{"compound": "Na4TiP2O9", "space_group": "No. 67", "system": "+2% uniaxial strain along [001], other dimensions held", "method": "HSEsol", "theoretical smallest direct gap [eV]": 4.538}
{"compound": "NaBiO2", "space_group": "No. 11", "method": "GGA-PBE", "theoretical smallest direct gap [eV]": 1.801}
{"compound": "rutile titanium dioxide", "experiment": "smallest direct gap = 3.2 eV (rutile)", "method": "GGA-PBEsol", "theoretical smallest direct gap [eV]": 1.831}
{"compound": "Mg3Hf2O7", "space_group": "Cmc21", "system": "+4.5% biaxial strain in the (001) plane, other dimensions held", "method": "PBE0@PBE", "theoretical smallest direct gap [eV]": 5.978}
{"compound": "ordered SnS1.5Se0.5", "space_group": "No. 156", "system": "at 4 GPa", "method": "LDA", "theoretical smallest direct gap [eV]": 0.713}
{"compound": "Cd3S2Se", "space_group": "No. 156", "system": "-3% biaxial strain in the (0001) plane", "method": "PBE+SOC", "theoretical smallest direct gap [eV]": 0.441}
{"compound": "orthorhombic silicon diselenide", "method": "HSE06@PBE", "theoretical smallest direct gap [eV]": 2.857}
{"compound": "InGaAl2N4", "space_group": "No. 6", "method": "LDA", "theoretical smallest direct gap [eV]": 1.548}
{"compound": "YScO3", "space_group": "R-3c", "system": "at 1.5 GPa", "method": "GGA-PBEsol", "theoretical smallest direct gap [eV]": 3.779}
{"compound": "NaCuS", "space_group": "P4/nmm", "method": "WC", "theoretical smallest direct gap [eV]": 0.341}
{"compound": "PtO2", "space_group": "P63mc", "system": "-3% uniaxial strain along [1-100]", "method": "GW (G₀W₀@PBEsol)", "theoretical smallest direct gap [eV]": 3.052}
{"compound": "chalcopyrite magnesium silicon nitride", "experiment": "MgSiN2 (Pna21): smallest direct gap = 6.35 eV (film, optical transmittance)", "method": "r²SCAN", "theoretical smallest direct gap [eV]": 4.281}